Ga2Nb3S6 (space group R32) / r²SCAN+rVV10 / computed E_gap 0.0 eV
VSb2 (space group I4/mcm), double counting: fixed, bands: pbesol, kelvin: 600 / PBEsol+DMFT at 600 K with a fixed double counting, paramagnetic / PM-state E_gap (DMFT) 0.0 eV / DMFT mass renormalization 1.83 / electronic specific heat coefficient γ per formula unit from dynamical mean-field theory 16.5 mJ/(mol K²) / largest dynamically screened local magnetic moment along a single axis in the paramagnetic phase (DMFT) 0.95 Bohr magnetons / maximum instantaneous local moment along a single axis (DMFT) 2.16 Bohr magnetons
AcBiOTeS (space group P4/nmm), (001) surface / r²SCAN+rVV10 / IP 5.2 eV
Ag4PtSe3 (space group P6_3/mmc) / r²SCAN+rVV10 / density 9.53 g/cm³ / signed distance to the hull of all other phases (positive above) 169 meV atom⁻¹ / E_coh 3.41 eV/atom / N(EF) 0.18 per eV per atom
ZrO2 (space group P4/nmm) / HSE / computed smallest direct band-gap energy Eg,dir 4.27 eV / computed SOC-corrected band gap 4.11 eV [experimental value: ZrO2 (monoclinic, P21/c): smallest direct gap = 5.3 eV (electron energy loss spectroscopy); ZrO2 (phase not stated): band gap = 5.8 eV (indirect)]
CuMgMnGaO4 (space group I-4) / r²SCAN+U / enthalpy of formation -2.0 eV/atom
CsBeVS3 (space group Cmcm) / r²SCAN / density 3.61 g/cm³ / signed distance to the hull of all other phases (positive above) 45 meV atom⁻¹ / E_coh 4.30 eV/atom
Fe2Pd3Ge3 (space group P6_3/mcm) / r²SCAN / volume per atom 14 Å^3/atom